First-principles data

We ran r2SCAN on a dilute P solute in HfTiC2 (R-3m) and found that its heat of solution of P is -0.45 eV, its heat of solution of P at saturation is 1.19 eV and its change of volume by one atom of P is 10.2 Å³.

We ran r²SCAN+rVV10 on h-BN-type zinc monoxide and found that its theoretical band gap is 1.44 eV. Experimentally, ZnO (phase not stated) has a band gap of 3.37 eV (bulk literature value).

When InAu5 (R32) is calculated with r2SCAN, the bulk modulus is 138 GPa.

When CuPS (Pnma) is calculated with r²SCANh, the net moment is 0.00 μB per atom.

When CuTi3S (Cmcm) is calculated with r2SCAN, the energy of formation is -0.63 eV per atom.

When Hf12MgBa8O32 (P1) (no spin) is calculated with r2SCAN, the energy of formation is -3.46 eV per atom.

When GaZn2AgS4 (I-42m) is calculated with HSE06, the net moment is 0.00 μB per atom.

When Zr5Si3B (P63/mcm) is calculated with r2SCAN, the net moment is 0.00 μB per atom.

We ran r2SCAN on a (211)-oriented Zn8Cu5 surface (I-43m) and found that its surface energy is 1.49 J/m².

We ran r²SCAN+rVV10 on a (001)-oriented GeSiTe3 surface (C2/c) and found that its surface energy is 0.11 J/m².

We ran r2SCAN on a (112)-oriented Hg3Hf5 surface (I4/mcm) and found that its surface energy is 1.62 J/m².

When a (0001)-oriented surface of scandium trichloride (ScCl3) (R-3) is calculated with r²SCAN+rVV10, the semilocal electron affinity is 4.26 eV and the semilocal ionisation energy is 8.34 eV.

We ran r2SCAN on Al6Fe5 (Immm) and found that its density is 5.02 g/cm³, its energy above competing phases is 48 meV/atom, its cohesive energy is 4.28 eV/atom and its states at Fermi level is 0.40 per eV per atom.

We ran HSE06 with spin-orbit coupling on Cu3BiS3 (P212121) and found that its theoretical band gap is 1.20 eV. Measurements on it find an optical gap of 1.45 eV (approximate value).

We ran HSE06 on WCdMg2O6 (R3) and found that its volume is 11.4 Å³ per atom.

We ran r2SCAN on Zr9O2N4 (C2/m) and found that its density is 6.93 g/cm³, its energy above competing phases is 64 meV/atom, its cohesive energy is 6.87 eV/atom and its states at Fermi level is 0.41 per eV per atom.

We ran G₀W₀@HSE06 on manganese tungsten oxide (MnWO4) (P2/c) (start: HSE06) and found that its band gap by G0W0 from HSE06 is 3.87 eV, its least direct gap within one spin by G0W0 from HSE06 is 3.97 eV, its splitting of the conduction edge between the spins by G0W0 from HSE06 is 0.00 eV and its splitting of the valence edge between the spins by G0W0 from HSE06 is 0.00 eV.

When La4N3F (Cmmm) is calculated with r2SCAN, the net moment is 0.00 μB per atom.

We ran r²SCAN+rVV10 on PdLa2I2 (R-3m) and found that its bulk modulus is 25 GPa.

When SnBaSb2 (I4/mcm) is calculated with r²SCAN+rVV10, the elongation of the equilibrium shape is 1.06, the flatness of the equilibrium shape is 1, the mean surface energy of the equilibrium shape is 0.57 J/m², the formation energy of a 5 nm particle is -0.525 eV per atom and the sphericity of the equilibrium shape is 0.97.

We ran r2SCAN on a (2-1-13)-oriented AlCo4Ge3 surface (R3) and found that its surface energy is 1.53 J/m².

When CaMoO4 (I41/amd) is calculated with r²SCAN+rVV10, the bulk modulus is 84 GPa. In the lab, CaMoO4 (I41/a) shows a bulk modulus of 83 GPa.

We ran HSE06 on LaRbO2 (R-3m) and found that its theoretical band gap is 4.86 eV.

We ran HSE06 on Ag2CdSnSe3S (Pc) and found that its theoretical least direct gap is 1.20 eV and its theoretical band gap with spin-orbit coupling is 1.13 eV.

We ran r2SCAN on V4Sr4O11 (C2) and found that its shear modulus is 59 GPa and its Young's modulus is 149 GPa.

We ran an estimate of Ce³⁺'s light (r²SCAN+U ΔSCF and a learned potential's force constants, scaled to measurement) on SrSCl (Immm) and found that its estimated energy of Ce³⁺'s 5d-4f emission is 2.60 eV.

We ran r2SCAN on InPt2Se3 (P-3m1) and found that its bulk modulus is 52 GPa.

When Sn7Cu4S16 (R3m) is calculated with HSE06, the net moment is 0.00 μB per atom.

We ran r2SCAN on a (121)-oriented olivine-type Ca2GeS4 surface and found that its ionization potential is 5.61 eV.

When SnGe2O6 (C2/c) is calculated with r2SCAN, the net moment is 0.00 μB per atom.

We ran RPBE on the (101) surface of HfMoGe (Pnma) (slab: large) and found that its adsorption energy of O by RPBE is -2.46 eV.

We ran r2SCAN on BiGa2Se4 (P4/nnc) and found that its theoretical least direct gap is 2.42 eV.